First-principles data

HSE06 hybrid DFT gives AsCu2Ga6P3Te4 in Fmm2 a calculated bandgap of 1.13 eV.

HSEsol predicts that CdMgS2 in Pna2_1 has a calculated bandgap of 3.18 eV.

r2SCAN meta-GGA gives a (110)-oriented surface of PuRu in Pm-3m (11.7 Å thin film) (remark: doubtful) a calculated bandgap of 0.00 eV.

r2SCAN+D3(BJ)-ATM gives AgY3Zn2 in P4/mmm a calculated bandgap of 0.00 eV.

r2SCAN+SOC predicts that Cl2KTl in R3m has a calculated bandgap of 3.97 eV.

HISS predicts that the (110) surface of Cs2Ni3S4 in Fmmm (5.0 Å film) (remark: doubtful: the cells may differ in a second way, such as a distortion that only some of them made, so their differences needn't come from the stated change) has a calculated bandgap of 0.92 eV.

SG4 gives a (11-20)-oriented surface of AlAs4B3 in R3m (3.5 Å thin film) a calculated bandgap of 1.41 eV.

r2SCAN meta-GGA gives C5NbZr5 in C2/m a calculated bandgap of 0.00 eV.

HSE06 hybrid DFT gives a (0001)-oriented surface of Ca3Mg4 in P6_3/m (8.2 Å thin film) a calculated bandgap of 0.00 eV.

DFT (PBEsol) predicts that the (110) surface of Ti4TaRu in C2/m (11.6 Å film) has a calculated bandgap of 0.00 eV.

HSE06 hybrid DFT gives the (100) surface of BeHgZnS3 in Imm2 (5.6 Å film) a calculated bandgap of 2.39 eV.

MS-PBEl predicts that AgPt in R-3m has a calculated bandgap of 0.00 eV.

Experiment gives bulk CoB (Pnma) a band gap of 0 eV (a metal, no gap). SOGGA predicts that a (110)-oriented surface of cobalt monoboride in I4_1/amd (4.1 Å thin film) has a calculated bandgap of 0.00 eV.

HSE06+D3(BJ) predicts that Ga2TeS4 in C2/m has a calculated bandgap of 2.19 eV.

HISS gives a slab cut parallel to the (010) plane of ClCs2HO (slab thickness of about 9 Å, surface indexed in the ordered cell) a calculated bandgap of 5.36 eV.

When bulk Ni3In (P63/mmc) is measured, the band gap is 0 eV (a metal, no gap). optB88-vdW predicts that the (0001) surface of Ni3In in P63/mmc (10.4 Å film) has a calculated bandgap of 0.00 eV.

HISS predicts that a (11-20)-oriented surface of AuNa2Rb3Sb2 in R-3m (11.5 Å thin film) has a calculated bandgap of 1.03 eV.

HSE06 hybrid DFT gives a (10-10)-oriented surface of Al3Co2PtZr3 in P-62m (18.0 Å thin film) a calculated bandgap of 0.00 eV.

HSE06 hybrid DFT predicts that a (100)-oriented surface of Al5Sc2Zr in I4/mmm (10.2 Å thin film) has a calculated bandgap of 0.00 eV.

WC gives Ir2Bi2TeS in P21 a calculated bandgap of 0.16 eV.

DFT-LDA predicts that Cu8Ti in I4/mmm has a calculated bandgap of 0.00 eV.

HSE06 hybrid DFT gives a (10-11)-oriented surface of Co6V7 in R-3m (11.9 Å thin film) a calculated bandgap of 0.00 eV.

HSE06 hybrid DFT gives Mg4SnGeO8 in F-43m a calculated bandgap of 4.52 eV.

HISS gives a (110)-oriented surface of Mg2SeTe in I-42d (17.5 Å thin film) a calculated bandgap of 3.71 eV.

r2SCAN meta-GGA predicts that a (10-10)-oriented surface of Ag6CaY2 in P6/mmm (7.0 Å thin film) has a calculated bandgap of 0.00 eV.

HSE06 hybrid DFT predicts that the (010) surface of YSc5P6 in C2/m (5.6 Å film) (remark: doubtful) has a calculated bandgap of 0.20 eV.

HSE06 hybrid DFT predicts that the (100) surface of Zr2Pt2Ga in C2/c (4.4 Å film) has a calculated bandgap of 0.00 eV.

DFT (PBEsol) predicts that a (100)-oriented surface of Br5InNa4 in I4/m (9.6 Å thin film) has a calculated bandgap of 2.79 eV.

AM05 predicts that a (101)-oriented surface of O6Sr3Ti2 in I4/mmm (11.5 Å thin film) has a calculated bandgap of 0.00 eV.

HSE06 hybrid DFT predicts that a slab cut parallel to the (11-20) plane of Ni2Pt7 (approximately 7 Å thick, {211} in cubic notation, with iridium replacing the outermost platinum) has a calculated bandgap of 0.00 eV.

HSE06 hybrid DFT gives Ge2TaTiZr in Cmmm a calculated bandgap of 0.00 eV.

HISS+SOC predicts that a (11-20)-oriented surface of tungsten dinitride in P6_422 (9.7 Å thin film) has a calculated bandgap of 0.00 eV.